DFT results

Within PBEsol, ScAl2N3 (I-4m2) (-1.5% uniaxial strain along [110]) is found to have a modulus of rigidity (Hill average) of 68.19 GPa, a Hill-averaged Young's modulus of 181.8 GPa, an E(ε) − E(0) of 0.917 meV atom⁻¹, a uniaxial stress (+ tensile, − compressive) of -1.605 GPa and a Voigt-Reuss-Hill Poisson ratio ν$_{VRH}$ of 0.333.

BaMg$_{2}$Sb$_{2}$ (P-3m1, no. 164) (+1.6% biaxial strain in the (0001) plane) was studied in PBEsol, where its atomic volume equals 32.3 Å³ per atom. In experiments on unstrained BaMg2Sb2 (P-3m1), the volume is 31.92 Å³/atom (diffraction).

CdMgS$_{2}$ (P3m1, no. 156) was studied in HSE06, where its computed E$_{g}$ equals 3.11 eV.

Within PBEsol, tantalum carbide (TaC) (P-6m2, no. 187) (on the lattice of TaN) is found to have a mean nearest-neighbour distance of 2.218 angstrom and a mean bond length between the C site and its 6 nearest neighbours of 2.218 angstrom.

LaOs$_{2}$Si$_{2}$ (I4/mmm, no. 139) was studied in PET-OMAD-S (machine-learned potential), where its modulus of rigidity (Hill average) equals 76.52 GPa, its Hill-averaged Young's modulus equals 193.7 GPa, its elastic tensor component C$_{11}$ equals 247.9 GPa, its elastic tensor component C$_{12}$ equals 100.8 GPa, its elastic tensor component C$_{13}$ equals 94.00 GPa and its elastic tensor component C$_{33}$ equals 182.6 GPa.

Within B3LYP, MgZn$_{2}$O$_{3}$ (I-4m2, no. 119) is found to have a computed direct band gap of 3.592 eV. Experiment gives MgZn2O3 (alloy, P63mc) a band gap of 3.99 eV (film, optical transmission).

Within LDA, GaBAs2 (P-4m2) (-1.2% biaxial strain in the (001) plane) (remark: doubtful: the gap is so narrow that the bands may be crossed or inverted) is found to have a computed E$_{g}$ of 0.09 eV.

InAlO$_{3}$ (R3m, no. 160) (+2.4% biaxial strain in the (0001) plane, other dimensions held) was studied in PBEsol, where its mean nearest-neighbour distance equals 1.963 angstrom, its minimum first-shell distance around In equals 2.188 angstrom and its distance from In to its farthest first-shell neighbor equals 2.216 angstrom.

rock-salt cadmium oxide (-0.75% biaxial strain in the (111) plane) was studied in PBEsol, where its min. optical phonon freq. at Γ (imag. as negative) equals 256.7 cm⁻¹.

silver (Ag) (-2% biaxial strain in the (001) plane) was studied in r2SCAN, where its average DOS within approximately ±0.2 eV of the Fermi level equals 0.255 states/eV per atom, its average band velocity magnitude at E$_{F}$ equals 14.75 10⁵ m/s, its orientationally averaged unscreened plasma frequency equals 9.404 eV, its bare in-plane plasma frequency ω$_{p}$,ab equals 9.399 eV, its Drude ħω_p (c-axis component) equals 9.415 eV and its ⟨ρλ⟩ (orientational average) equals 8.425 10⁻¹⁶ Ω m². As measured, unstrained Ag (Fm-3m) has a plasma energy of 8.9 eV (Drude fit to optical data), a plasma energy of 9.1 eV (Drude model parameter) and a plasma energy of 9.01 eV (from infrared optical properties).

Within GFN1-xTB (tight binding), graphite (C) (P63/mmc) (+1.2% biaxial strain in the (0001) plane) is found to have an E(ε) − E(0) of 11.14 meV atom⁻¹ and a mean biaxial stress (tension positive) of 16.90 GPa.

Within GW (G0W0@PBE), rock-salt CaS (Fm-3m) is found to have a computed direct band gap of 5.019 eV. As measured, it has a smallest direct gap of 5.3 eV.

Within r2SCAN, cadmium telluride (CdTe) is found to have an electron effective mass m* of 0.09 m0. As measured, CdTe (F-43m) has an electron mass of 0.096 m_e (cubic).

Heusler ScCu$_{2}$In (Fm-3m, no. 225) was studied in r2SCAN, where its atomic volume equals 16.1 Å³ per atom. Experimentally, it has a volume of 16.09 Å³/atom (diffraction).

hcp rhenium (-3% biaxial strain in the (10-10) plane) was studied in PBE, where its atomic volume equals 14.4 Å³ per atom. In experiments on unstrained Re (P63/mmc), the volume is 14.71 Å³/atom (diffraction).

ScGaN$_{2}$ (P3m1, no. 156) (+2% biaxial strain in the (0001) plane) was studied in PBEsol on HSE06 bands with spin–orbit coupling, where its mean mobility of electrons over crystal directions at room temperature equals 557.6 cm2/V·s, its directionally averaged electron mobility in the plane of the applied strain at room temperature equals 700.2 cm2/V·s, its electron drift mobility at room temperature, perpendicular to the strain plane equals 272.5 cm2/V·s, its hole mobility μ$_{h}$ at room temperature (averaged over directions) equals 12.11 cm2/V·s, its average hole drift mobility in the plane of strain at room temperature equals 5.772 cm2/V·s and its p-type carrier mobility at room temperature, perpendicular to the plane of applied strain equals 24.80 cm2/V·s.